At the LDA level, LiCdF<sub>3</sub> (space group Pm-3m, #221) shows a lowest optical phonon at the zone centre (negative if imaginary) of -47.13 cm⁻¹, a mean electronic relative permittivity of 3.389, a long-wavelength refractive index (mean over directions) of 1.841 and a birefringence (extraordinary less ordinary index) of 0.000.

At the PET-OMAD-S (machine-learned potential) level, Cd4HgS5 (space group P3m1) (P3m1 order with 20% unlike pairs) shows a formation energy of -0.54 eV per atom.

According to SevenNet-l3i5 (machine-learned potential), La<sub>6</sub>ZnAlC<sub>2</sub> (space group P4/mmm, #123) has a formation energy of -0.21 eV per atom.

At the PBE+D3(BJ) level, W<sub>2</sub>MoVS<sub>8</sub> (space group Pmm2, #25) ((010) biaxial strain, ε<sub>∥</sub> = -3%, ε<sub>⊥</sub> = 0) shows a density of states within about 0.4 eV of the Fermi level of 0.246 states/eV per atom, an energy relative to the unstrained cell of 29.71 meV/atom and a mean in-plane stress, positive in tension of -9.623 GPa.

According to PBE, rock-salt LuTe has a bulk modulus of 66 GPa.

According to PBE, 4H-SiC (initial symmetry P63mc) has an energy relative to the R3m structure of -0.13 meV/atom.

At the SevenNet-l3i5 (machine-learned potential) level, In<sub>2</sub>AgCuCl<sub>8</sub> (space group P-4, #81) (remark: doubtful: it relaxed to a cell whose proportions differ from the given one's by over 8%) shows a shear modulus (Hill average) of 1.94 GPa, a Young's modulus (Hill average) of 5.23 GPa, an elastic constant C11 of 8.10 GPa, an elastic constant C12 of 2.55 GPa, an elastic constant C13 of 5.62 GPa and an elastic constant C33 of 9.10 GPa.

At the HSE06 level, SnSi<sub>11</sub> (space group Cm, #8) (at 6 GPa) (remark: doubtful: the step to a band edge, which was taken from another method's bands, may not hold here) shows a calculated band gap of 0.47 eV.

At the PBEsol level, ordered Sn<sub>0.375</sub>Si<sub>0.625</sub> (space group R3m, #160) (in the unit cell of Ge<sub>3</sub>Si<sub>5</sub>) shows a mean distance to the nearest neighbour of 2.307 Å and a mean distance from the Sn site to its 4 nearest neighbours of 2.459 Å.

At the PBEsol level, LiInO<sub>2</sub> (space group I4<sub>1</sub>/amd, #141) (biaxially strained by +1.5% in the (001) plane) shows a calculated band gap of 1.97 eV. When unstrained LiInO2 (tetragonal, I41/amd) is measured, the band gap is 4.0 eV (powder, UV-vis diffuse reflectance).

At the MACE-MPA-0 (machine-learned potential) level, Ga6PAs5 (space group P3m1) shows a lowest optical phonon at the zone centre (negative if imaginary) of 37.16 cm⁻¹.

According to PBE, TiW<sub>2</sub>NbS<sub>8</sub> (space group P3m1, #156) (biaxially strained by +1% in the (0001) plane) has a density of states within about 0.4 eV of the Fermi level of 0.298 states/eV per atom.